DFT results

r²SCAN predicts that In$_{6}$N$_{3}$PAs$_{2}$ (space group P31m) has a lattice constant a of 6.713 Å, a lattice constant c of 6.491 Å, a density of 5.977 g/cm³, a mean distance to the nearest neighbour of 2.290 Å, a shortest distance from N to its first shell of neighbours of 2.169 Å and a longest distance from N to its first shell of neighbours of 2.310 Å. Measurements on WB (oC8, Cmcm) find a = 3.19 Å (on the paper's own axes). Measurements on unstrained WB (β, Cmcm) find a density of 16 g/cm³. r²SCAN gives beta-tungsten monoboride (space group Cmcm) (-1.2% axial strain in the [010] direction) a lattice constant a of 3.175 Å, a lattice constant b of 8.356 Å, a lattice constant c of 3.106 Å, a density of 15.69 g/cm³, a mean distance to the nearest neighbour of 2.096 Å and a shortest distance from B to its first shell of neighbours of 1.866 Å. r²SCAN gives MgCd2Se3 (space group Cc) a lattice constant a of 7.431 Å, a lattice constant b of 12.87 Å, a lattice constant c of 7.438 Å, a density of 4.814 g/cm³, a mean distance to the nearest neighbour of 2.600 Å and a β of the conventional cell of 109.5 °. r²SCAN predicts that Ga6N2P3As (space group P3m1) (+3% biaxial strain in the (0001) plane) has a lattice constant a of 3.773 Å, a lattice constant c of 17.91 Å, a density of 4.618 g/cm³, a mean distance to the nearest neighbour of 2.192 Å, a shortest distance from N to its first shell of neighbours of 1.943 Å and a longest distance from N to its first shell of neighbours of 2.237 Å. PBEsol gives MgGa$_{2}$Se$_{4}$ (magnesium gallium selenide) (space group P$\bar{4}$2m) a lattice constant a of 5.459 Å, a lattice constant c of 5.837 Å, a density of 4.579 g/cm³ and a mean distance to the nearest neighbour of 2.450 Å. r²SCAN gives ordered InP$_{0.2}$As$_{0.8}$ (space group I$\bar{4}$) a lattice constant a of 9.592 Å, a lattice constant c of 6.067 Å, a density of 5.382 g/cm³ and a mean distance to the nearest neighbour of 2.604 Å. r²SCAN predicts that In$_{7}$P$_{6}$Sb (space group R3m) has a lattice constant a of 4.238 Å, a lattice constant c of 72.92 Å, a density of 4.881 g/cm³ and a mean distance to the nearest neighbour of 2.573 Å. r²SCAN predicts that LiScPb$_{2}$O$_{6}$ (space group R3) (+0.8% axial strain in the [11$\bar{2}$0] direction) has a lattice constant a of 5.461 Å, a lattice constant c of 14.55 Å, a density of 7.415 g/cm³, a mean distance to the nearest neighbour of 2.088 Å, a shortest distance from Li to its first shell of neighbours of 2.088 Å and a longest distance from Li to its first shell of neighbours of 2.377 Å. r²SCAN gives Ba$_{3}$PtO$_{4}$ (space group I4/mmm) (biaxial ε$_{∥}$ = +1%, (001) plane) a lattice constant a of 6.463 Å, a lattice constant c of 7.077 Å, a density of 7.539 g/cm³, a mean distance to the nearest neighbour of 2.325 Å, a shortest distance from Pt to its first shell of neighbours of 2.057 Å and a longest distance from Pt to its first shell of neighbours of 2.057 Å. In experiments on unstrained Ta2O5 (orthorhombic), the density is 8 g/cm³. PBEsol gives Ta$_{2}$O$_{5}$ (tantalum pentoxide) (space group Cmmm) (biaxial ε$_{∥}$ = -1%, (001) plane) a lattice constant a of 3.807 Å, a lattice constant b of 12.89 Å, a lattice constant c of 3.870 Å, a density of 7.730 g/cm³, a mean distance to the nearest neighbour of 1.923 Å and a shortest distance from Ta to its first shell of neighbours of 1.886 Å. r²SCAN gives ordered Cd$_{0.5}$Hg$_{0.5}$Se (space group Cm) (biaxial ε$_{∥}$ = +0.75%, (001) plane) a lattice constant a of 16.21 Å, a lattice constant b of 4.393 Å, a lattice constant c of 7.494 Å, a density of 6.654 g/cm³, a mean distance to the nearest neighbour of 2.665 Å and a shortest distance from Cd to its first shell of neighbours of 2.657 Å. r²SCAN predicts that NbVFe (space group Imma) (biaxial ε$_{∥}$ = +2.4%, (010) plane) (remark: doubtful) has a lattice constant a of 5.014 Å, a lattice constant b of 4.964 Å, a lattice constant c of 6.812 Å, a density of 7.822 g/cm³, a mean distance to the nearest neighbour of 2.579 Å and a shortest distance from Nb to its first shell of neighbours of 2.834 Å. r²SCAN predicts that Sc$_{2}$ZrN$_{3}$ (space group Immm) has a lattice constant a of 3.202 Å, a lattice constant b of 4.519 Å, a lattice constant c of 9.603 Å, a density of 5.334 g/cm³ and a mean distance to the nearest neighbour of 2.259 Å. In the lab, SrO2 (tetragonal, I4/mmm) at ambient pressure shows a density of 4.78 g/cm³ (298 K). PBEsol predicts that SrO2 (space group C2/c) (at 2.5 GPa) has a lattice constant a of 7.164 Å, a lattice constant b of 3.753 Å, a lattice constant c of 7.307 Å, a density of 4.619 g/cm³, a mean distance to the nearest neighbour of 1.826 Å and a shortest distance from O to its first shell of neighbours of 1.487 Å. r²SCAN gives Al$_{3}$PAsSb (space group P3m1) a lattice constant a of 4.082 Å, a lattice constant c of 20.07 Å, a density of 3.540 g/cm³ and a mean distance to the nearest neighbour of 2.461 Å. r²SCAN gives Mg3Ir2PtIn3 (space group P-62m) a lattice constant a of 7.600 Å, a lattice constant c of 3.182 Å, a density of 10.40 g/cm³ and a mean distance to the nearest neighbour of 2.742 Å. r²SCAN predicts that Zn$_{2}$Y$_{2}$Cu$_{2}$As$_{3}$P (space group Cm) has a lattice constant a of 15.06 Å, a lattice constant b of 4.061 Å, a lattice constant c of 7.032 Å, a density of 6.036 g/cm³, a mean distance to the nearest neighbour of 2.527 Å and a β of the conventional cell of 117.8 °. r²SCAN gives Al2ZrO5 (space group Cmcm) (-0.5% biaxial strain in the (001) plane) a lattice constant a of 3.614 Å, a lattice constant b of 9.488 Å, a lattice constant c of 10.36 Å, a density of 4.211 g/cm³, a mean distance to the nearest neighbour of 1.877 Å and a shortest distance from O to its first shell of neighbours of 1.811 Å. r²SCAN gives ordered Ga$_{0.5}$Al$_{0.5}$N (space group Pmmn) (biaxial ε$_{∥}$ = -1%, (100) plane) a lattice constant a of 2.933 Å, a lattice constant b of 4.087 Å, a lattice constant c of 5.796 Å, a density of 5.962 g/cm³, a mean distance to the nearest neighbour of 2.028 Å and a shortest distance from N to its first shell of neighbours of 2.015 Å. HSE06 predicts that Mg$_{2}$Zn$_{2}$S$_{3}$Te (space group Amm2) has a lattice constant a of 4.030 Å, a lattice constant b of 8.147 Å, a lattice constant c of 11.50 Å, a density of 3.546 g/cm³, a mean distance to the nearest neighbour of 2.435 Å and a shortest distance from S to its first shell of neighbours of 2.385 Å. r²SCAN gives Y$_{2}$CN$_{2}$O$_{2}$ (space group P6$_{3}$/mmc) a lattice constant a of 3.706 Å, a lattice constant c of 16.38 Å, a density of 4.258 g/cm³ and a mean distance to the nearest neighbour of 1.798 Å. PBEsol predicts that GdCuO$_{2}$ (space group P6$_{3}$/mmc) has a lattice constant a of 3.590 Å, a lattice constant c of 11.25 Å, a density of 6.688 g/cm³, a mean distance to the nearest neighbour of 1.923 Å, a shortest distance from O to its first shell of neighbours of 1.794 Å and a longest distance from O to its first shell of neighbours of 1.794 Å. r²SCAN predicts that RbICl$_{2}$ (rubidium dichloroiodide) (space group R$\bar{3}$m) has a lattice constant a of 6.144 Å, a lattice constant c of 12.40 Å, a density of 3.480 g/cm³, a mean distance to the nearest neighbour of 2.814 Å and a mean distance from Cl to its nearest neighbour of 2.559 Å. r²SCAN gives BaCaAg$_{2}$P$_{2}$ (space group P$\bar{3}$m1) a lattice constant a of 4.417 Å, a lattice constant c of 8.279 Å, a density of 5.403 g/cm³ and a mean distance to the nearest neighbour of 2.787 Å. Experimentally, ZrAu2In (Fm-3m) has a = 6.73 Å (diffraction). r²SCAN gives L21 ZrAu$_{2}$In a lattice constant a of 6.770 Å, a density of 12.84 g/cm³ and a mean distance to the nearest neighbour of 2.932 Å. In experiments on CuGaS2 (I-42d), a = 5.36 Å (298 K) and the density is 4.35 g/cm³ (chalcopyrite). HSE06 gives chalcopyrite copper gallium sulfide a lattice constant a of 5.365 Å, a lattice constant c of 10.53 Å, a density of 4.324 g/cm³, a mean distance to the nearest neighbour of 2.301 Å and a mean distance from S to its 4 nearest neighbours of 2.309 Å. HSE06 gives InGa$_{2}$Al$_{3}$Sb$_{6}$ (space group P3m1) a lattice constant a of 4.398 Å, a lattice constant c of 21.59 Å, a density of 4.895 g/cm³, a mean distance to the nearest neighbour of 2.677 Å, a shortest distance from Al to its first shell of neighbours of 2.661 Å and a longest distance from Al to its first shell of neighbours of 2.685 Å. In experiments on unstrained AlBiO3 (perovskite, R3c), the density is 8.201 g/cm³ (from unit-cell volume). HSE06 predicts that AlBiO$_{3}$ (space group C2/m) (biaxial ε$_{∥}$ = +1%, (001) plane) has a lattice constant a of 9.765 Å, a lattice constant b of 3.929 Å, a lattice constant c of 6.506 Å, a density of 7.637 g/cm³, a mean distance to the nearest neighbour of 1.922 Å and a shortest distance from O to its first shell of neighbours of 1.852 Å. As measured, InVO4 (phase not stated) at ambient pressure has a density of 4.61 g/cm³ (crystalline phase). r²SCAN gives wolframite-type InVO4 (space group P2/c) (at 3 GPa) a lattice constant a of 4.720 Å, a lattice constant b of 5.583 Å, a lattice constant c of 4.922 Å, a density of 5.888 g/cm³, a mean distance to the nearest neighbour of 1.827 Å and a mean distance from the In site to its 8 nearest neighbours of 2.356 Å. HSE06 gives MgBe5S2Te4 (space group P3m1) (+3% uniaxial strain along [0001]) a lattice constant a of 3.867 Å, a lattice constant c of 19.95 Å, a density of 4.137 g/cm³, a mean distance to the nearest neighbour of 2.328 Å, a shortest distance from Te to its first shell of neighbours of 2.404 Å and a longest distance from Te to its first shell of neighbours of 2.664 Å. r²SCAN gives Zn$_{3}$S$_{2}$Te (space group I$\bar{4}$m2) a lattice constant a of 4.001 Å, a lattice constant c of 16.74 Å, a density of 4.808 g/cm³ and a mean distance to the nearest neighbour of 2.406 Å. As measured, SrBi2O4 (C2/m) has a = 19.301, b = 4.356, c = 6.105 Å (X-ray powder diffraction, on the paper's own axes). As measured, unstrained SrBi2O4 (C2/m) has a density of 7.392 g/cm³ (from XRD lattice parameters). r2SCAN+D3(BJ) gives SrBi$_{2}$O$_{4}$ (space group C2/m) (-1% axial strain in the [001] direction) a lattice constant a of 19.30 Å, a lattice constant b of 4.333 Å, a lattice constant c of 5.976 Å, a density of 7.584 g/cm³, a mean distance to the nearest neighbour of 2.126 Å and a shortest distance from Bi to its first shell of neighbours of 2.010 Å.